Computed values

Formula & Space group & Case & Method & Remark & Result & measured \\
\hline
Cs$_{2}$Ag$_{2}$ZrSe$_{4}$ (cesium silver zirconium selenide) & C2, #5 & - & r²SCAN & - & density 5.026 g/cm3; average nearest-neighbor distance ⟨d$_{NN}$⟩ 2.777 Å; unit cell dimension a 12.35 Å; unit-cell parameter b 12.80 Å; c lattice constant 8.021 Å; conventional-cell β 112.1 deg & - \\
orthorhombic tridymite (SiO$_{2}$) & C222$_{1}$, #20 & +1% uniaxial strain parallel to [100] & MS-B86bl & doubtful & hole eff. mass (directional harmonic avg.) 2.071 mₑ & - \\
C$_{6}$H$_{6}$AlIO$_{2}$ & P-1, #2 & - & HSE06+D3 & - & computed band gap 4.1 eV & - \\
Pb$_{2}$SnZnS$_{4}$ (lead tin zinc sulfide) & Pm, #6 & - & HSE & - & unit cell dimension a 7.023 Å; unit-cell parameter b 3.841 Å; c lattice constant 8.976 Å; density 5.246 g/cm3; average nearest-neighbor distance ⟨d$_{NN}$⟩ 2.502 Å; conventional-cell β 108.2 deg & - \\
Ne & Fm-3m, #225 & - & r2SCAN+D3(BJ)-ATM+SOC & - & V/N 17 Å³ per atom & - \\
Ga$_{3}$Al$_{2}$PSb$_{4}$ & R3m, #160 & under uniaxial strain of -3.6% in the [11-20] direction, other dimensions fixed & r²SCAN & - & average nearest-neighbor distance ⟨d$_{NN}$⟩ 2.535 Å; shortest Al–X distance (X in the first shell) 2.597 Å; distance from Al to its farthest first-shell neighbor 2.654 Å & - \\
PbCdSe$_{2}$ (lead cadmium selenide) & P6$_{3}$mc, #186 & - & GGA-PBEsol & - & hole eff. mass (directional harmonic avg.) 0.969 mₑ & - \\
Co-Cu compound Co$_{3}$Cu & P-6m2, #187 & +0.8% (0001) biaxial strain & GGA-PBEsol & - & V/N 11 Å³ per atom & - \\
Mg3CdO4 & R-3m & - & MACE-MPA-0 (machine-learned potential) & - & enthalpy of formation -2.4 eV per atom & - \\
MgAg$_{2}$SiSSe$_{3}$ & Cm, #8 & - & OFR2 & - & computed E$_{g}$ (direct) 1.100 eV & - \\
BaCu$_{2}$O$_{2}$ (barium copper oxide) & I4$_{1}$/amd, #141 & -3% (110) biaxial strain & HSE & - & computed band gap 2.4 eV & - \\
CdMnTe$_{2}$ (cadmium manganese telluride) & Cm, #8 & - & GGA-PBEsol & - & hole eff. mass (directional harmonic avg.) 0.495 mₑ; largest on-site spin moment 4.007 μ_B & - \\
Ni3Ag & Pmm2 & - & WC & - & enthalpy of formation 0.3 eV per atom & - \\
Hg$_{3}$Zn$_{4}$Te$_{7}$ (mercury zinc telluride) & Cm, #8 & - & HSE & - & computed E$_{g}$ (direct) 1.077 eV; Voigt–Reuss–Hill shear modulus 20.26 GPa; Hill Young's modulus E$_{H}$ 52.73 GPa; Poisson's ratio (Voigt–Reuss–Hill average) 0.301; isotropic aggregate V$_{P}$ 3.286 km/s; aggregate shear-wave velocity V$_{S}$ 1.752 km/s & - \\
Mn$_{3}$Ge (manganese germanide) & Pm-3m, #221 & [001], [110] shear strain component = +4.5% & PBEsol+SOC & - & density of states within about 0.2 eV of the Fermi energy 1.132 states/eV per atom; largest on-site spin moment 1.668 μ_B; maximum on-site orbital magnetic moment (absolute value) 0.019 μ_B & unstrained Mn3Ge (D0_19, P63/mmc): ordered moment = 2.4 μB (for Mn, 77 K, composition Mn3.4Ge) \\
Sr$_{2}$LaFe$_{3}$O$_{9}$ (strontium lanthanum iron oxide) & P-3m1, #164 & +0.5% (0001) biaxial strain & HSE & - & largest on-site spin moment 3.896 μ_B & unstrained Sr2LaFe3O9 (P-3c1): ordered moment = 3.28 μB (for Fe, 5 K, neutron powder diffraction) \\